crystal; symmetry; case; theory; remark; result; measured
AuZn5; P-62m; aluminum atom occupying a zinc lattice site (next to 3 Au and 9 Zn), with 3.33% aluminum; HISS; -; mean density of states in a window of roughly ±0.4 eV centred on E_F 0.171 states/eV per atom; -
(010)-oriented In3P2As surface; Cc; 18.9 Å thick; LDA; -; calculated minimum vertical band gap 0.558 eV; -
TiRh2Sn; I4/mmm; neutral tin-on-titanium antisite, 32-atom supercell, referenced to the pure elements; r2SCAN+SOC; -; E_f 2.48 eV; -
(100)-oriented MgZn2Te3 surface; I-4m2; 4.4 Å thick; r2SCAN+D4; -; E_vac − E_VBM 5.75 eV; -
TiTa2Ge3Si3; C2; -; r²SCAN; -; mean density of states in a window of roughly ±0.2 eV centred on E_F 0.240 states/eV per atom; -
zincblende ZnTe; -; hafnium atom occupying a zinc lattice site, with 25% hafnium; BEEF-vdW; doubtful: the moment doesn't fit the electron count, so bands are partly filled on this k-mesh; "calculated largest eigenvalue gap in the neighborhood of the Fermi level 1.383 eV; calculated highest occupied to lowest unoccupied eigenvalue gap 0.000 eV"; undoped ZnTe (F-43m): band gap = 2.26 eV
SnGeO3; R-3; 2D slab, 1L; HSE06; -; E_vac − E_VBM 6.21 eV; -
ordered Al0.75In0.25O; Amm2; -; MACE-MPA-0+D3(BJ) (machine-learned potential); -; E_form -2.26 eV/atom; -
AgGaO2; I-42d; -; revTPSS; doubtful: it includes the strain energy of another functional's geometry; E_form -1.10 eV/atom; -
Ni3GaTe2; P63/mmc; -; rVV10; -; E_form -0.24 eV/atom; -
CsNdS2; R-3m; (11-20) surface, 4.2 Å film; GGA-PBEsol; -; surface energy per unit area 0.47 J/m^2; -
WCr2; -; (10-10) film, about 8 Å thick, with V for the outermost Cr; GGA-PBEsol; -; "nearest-neighbor distance averaged over all atoms 2.397 Å; height difference Δz between the highest and lowest atoms 7.209 Å; substituent–host NN distance in the slab 2.346 Å"; -
(110)-oriented Fe2Ir3Zn surface; P4/mmm; 3.8 Å thick; r²SCAN; doubtful: it includes the strain energy of another functional's geometry; surface energy per unit area 2.52 J/m^2; -
Ba9SrCa2; P4/mmm; neutral calcium-on-barium antisite (site 1 of 4), 24-atom supercell, referenced to the pure elements; WC; doubtful: it includes the strain energy of another functional's geometry; E_f 0.26 eV; -
SrZn2Al6; P4/mmm; lanthanum atom occupying a strontium lattice site, 1 in every 4 substituted; optB86b-vdW; doubtful: it includes the strain energy of another functional's geometry; substitution energy -0.52 eV; -
SnZnSSe; -; 2D slab; HSE06; -; "calculated largest eigenvalue gap in the neighborhood of the Fermi level 2.522 eV; calculated highest occupied to lowest unoccupied eigenvalue gap 2.522 eV"; -